Within DFT (r2SCAN), Ru2KP2 [I4/mmm, no. 139] is found to have a cell volume per atom of 20.2 Å³/atom.
Within r2SCAN+U+rVV10, NiAgF2 [R-3m, no. 166] is found to have a cell volume per atom of 15.0 Å³/atom.
MnCu2F8 [Fmm2, no. 42] was studied in r2SCAN+U, where its cell volume per atom equals 10.9 Å³/atom.
Ni4MnLa [P-6m2, no. 187] was studied in DFT (r2SCAN), where its cell volume per atom equals 14.7 Å³/atom.
MoCr [Pm-3m] was studied in DFT (r2SCAN), where its cell volume per atom equals 13.7 Å³/atom.
Within r2SCAN+rVV10, Zr6Rb4BCl18 [C2/m, no. 12] is found to have a cell volume per atom of 27.1 Å³/atom.
In3Pt12Mg [P4/mmm, no. 123] was studied in DFT (r2SCAN), where its cell volume per atom equals 15.9 Å³/atom.
CaY2Co4Ga2 [C2/m] was studied in DFT (r2SCAN), where its cell volume per atom equals 18.5 Å³/atom.
Within r2SCAN+rVV10, InOAt [Pmmn] is found to have a cell volume per atom of 25.2 Å³/atom.
Within DFT (r2SCAN), NiIrCu14 [Amm2] is found to have a cell volume per atom of 11.6 Å³/atom.
HfTiMoRh [P4mm] was studied in DFT (r2SCAN), where its cell volume per atom equals 16.4 Å³/atom.
Within r2SCAN+rVV10, Cs3RbNp2Te6 [C2/m] is found to have a cell volume per atom of 42.9 Å³/atom.
ThGdAs2 [R-3m, no. 166] was studied in r2SCAN+rVV10, where its cell volume per atom equals 26.0 Å³/atom.
Within DFT (r2SCAN), Pt5YGe [P4/mmm, no. 123] is found to have a cell volume per atom of 16.9 Å³/atom.
Y2SeI2 [R-3m] was studied in r2SCAN+rVV10, where its cell volume per atom equals 31.2 Å³/atom.
Within DFT (r2SCAN), Ag4K2S3 [C2/m, no. 12] is found to have a cell volume per atom of 22.9 Å³/atom. Measurements on it find a volume of 22.82 Å³/atom (diffraction).
Within r2SCAN+rVV10, VS2 [P63/mmc] is found to have a cell volume per atom of 17.5 Å³/atom.
Within r2SCAN+rVV10, C24H30N8NiO12 [P-1, no. 2] is found to have a cell volume per atom of 8.9 Å³/atom.
Within DFT (r2SCAN), La2Ir [Pnma] is found to have a cell volume per atom of 28.3 Å³/atom.
Within r2SCAN+rVV10, Cs4AgIBr2 [P2/m] is found to have a cell volume per atom of 50.7 Å³/atom.
Within r2SCAN+U+rVV10, MnCo2CsBr8 [R-3, no. 148] is found to have a cell volume per atom of 29.6 Å³/atom.
HgCu2Cs3F9 [C2, no. 5] was studied in r2SCAN+U, where its cell volume per atom equals 16.7 Å³/atom.
C8H12Li2N2O13 [P21/m] was studied in r2SCAN+rVV10, where its cell volume per atom equals 8.7 Å³/atom.
Within r2SCAN+rVV10, RuLiCs2Cl6 [P-3m1, no. 164] is found to have a cell volume per atom of 26.1 Å³/atom.
ordered Hf0.5Zr0.5GeSb [P4mm, no. 99] was studied in DFT (r2SCAN), where its cell volume per atom equals 20.9 Å³/atom.
Within DFT (r2SCAN), KAg2Se2O6 [P-1, no. 2] is found to have a cell volume per atom of 15.9 Å³/atom.
WK2O3S [C2/m, no. 12] was studied in DFT (r2SCAN), where its cell volume per atom equals 20.6 Å³/atom.
Within r2SCAN+rVV10, ThAlRbS4 [P2_1/m, no. 11] is found to have a cell volume per atom of 26.4 Å³/atom.
Within DFT (r2SCAN), V6GaSn [Amm2] is found to have a cell volume per atom of 14.7 Å³/atom.
In2(SO4)3·5H2O [P-1] was studied in r2SCAN+rVV10, where its cell volume per atom equals 10.5 Å³/atom.
Within DFT (r2SCAN), SnGe2O4 [P4_2/mbc, no. 135] is found to have a cell volume per atom of 15.1 Å³/atom.
Within r2SCAN+U, Mo2P4O15 [P2_1, no. 4] is found to have a cell volume per atom of 13.8 Å³/atom.